First-principles data

[r2SCAN] Cr₆Lu₃LaO₂₄ [No. 2]: volume per atom = 18.4 Å³ per atom
[r²SCAN+rVV10] Ba5Bi2Te2 [R3]: volume per atom = 42.7 Å³ per atom
[r²SCAN+rVV10] BeZn₃Hg₄Se₈ [No. 5]: volume per atom = 24.6 Å³ per atom
[r2SCAN] ScTbCaO₄ [No. 62]: volume per atom = 12.8 Å³ per atom
[r2SCAN] MoHf [No. 227]: volume per atom = 18.1 Å³ per atom
[r2SCAN] tristrontium silicate [No. 140]: volume per atom = 14.2 Å³ per atom [observed: Sr3SiO5 (P4/ncc): volume 14.32 Å³/atom (diffraction)]
[r2SCAN] Al₂PtMgO₆ [No. 2]: volume per atom = 9.6 Å³ per atom
[r2SCAN] BiY₂O [No. 129]: volume per atom = 22.4 Å³ per atom
[r2SCAN] Bi₂GeWO₈ [No. 2]: volume per atom = 12.6 Å³ per atom
[r2SCAN] Be₂CuPt₄ [No. 139]: volume per atom = 12.5 Å³ per atom
[r2SCAN] TaMoS4 [Pbcm]: volume per atom = 19.6 Å³ per atom
[r²SCAN+D4] TiAlTe₃Cl [No. 164]: volume per atom = 29.9 Å³ per atom
[r²SCAN+rVV10] Zn₂La₄O [No. 139]: volume per atom = 26.6 Å³ per atom
[r²SCAN+rVV10] CoFeTa₂SiSb [No. 31]: volume per atom = 15.8 Å³ per atom
[HSE06] IrTi₈Al₁₅O₄₀ [No. 1]: volume per atom = 10.2 Å³ per atom
[r²SCAN+rVV10] InHf3Se6 [P-31m]: volume per atom = 28.6 Å³ per atom